Within GGA-PBEsol, paraelectric LiNbO3 (-0.5% biaxial strain in the (11-20) plane) is found to have an atomic volume of 11 Å³ per atom. In the lab, unstrained LiNbO3 (R-3c) shows a volume of 10.29 Å³/atom (diffraction). Within GGA-PBEsol, scheelite SrWO4 (at 4 GPa) is found to have an atomic volume of 14 Å³ per atom. Within r²SCAN, 2H-AlP is found to have an atomic volume of 21 Å³ per atom. Within r²SCAN, LaScO3 [#156] is found to have an atomic volume of 14 Å³ per atom. As measured, LaScO3 (Pnma) has a volume of 13.31 Å³/atom (diffraction). Within optB88-vdW, Ag [R-3m] (at 4 GPa) is found to have an atomic volume of 17 Å³ per atom. As measured, Ag (Fm-3m) at ambient pressure has a volume of 17.05 Å³/atom (293 K, diffraction). Within PET-OMat-S (machine-learned potential), Y2Ni8GaAl [#65] is found to have an atomic volume of 14 Å³ per atom. Within GGA-PBEsol, ZrW2TiSi4 [#6] is found to have a near-Fermi-level density of states (DOS, window half-width ≈ 0.2 eV) of 0.649 states/eV per atom. Within BLYP, hexagonal VB2 (-3% biaxial strain in the (0001) plane, other dimensions held) is found to have a near-Fermi-level density of states (DOS, window half-width ≈ 0.2 eV) of 0.460 states/eV per atom, an average Fermi velocity of 4.551 10⁵ m/s, an energy difference ΔE with respect to the unstrained lattice of 35.55 meV atom⁻¹ and an avg. in-plane stress (+ = tension) of -24.93 GPa. Within GGA-PBEsol, ordered Cd0.5Zn0.5O [#156] (at 5 GPa) is found to have a change in cell volume of -3.895 %. Na2Bi2S3Te [#8] was studied in PET-OMat-S (machine-learned potential), where its atomic volume equals 27 Å³ per atom. 2H-SnS2 [#164] (+1.2% biaxial strain in the (0001) plane) was studied in GW (G0W0 from PBE), where its calculated direct band gap equals 2.243 eV. Measurements on unstrained SnS2 (CdI2 type, P-3m1) find a smallest direct gap of 2.88 eV (single crystal, forbidden direct transitions, optical absorption). Within GGA-PBEsol, ordered RbCl0.6Br0.4 [#71] (+0.5% biaxial strain in the (001) plane) is found to have a maximum first-shell Rb–neighbour separation r_max of 3.419 Å and an out-of-plane strain ε⊥ for the (001) orientation of -0.411 %. double perovskite Sr2VMoO6 was studied in PBEsol+U (remark: not the ground state; doubtful), where its calculated Eg equals 0.0 eV. AgIn2Sn2 [#139] (+2% uniaxial strain along [110], other dimensions held) was studied in GGA-PBEsol, where its calculated Eg equals 0.0 eV. Ge2Sb2S5 [#8] was studied in LDA, where its atomic volume equals 22 Å³ per atom. Within GGA-PBE, a 2D slab of Fe2AsCl (-0.8% uniaxial strain along a shortest lattice vector) (remark: doubtful) is found to have a vacuum work function of 5.1 eV.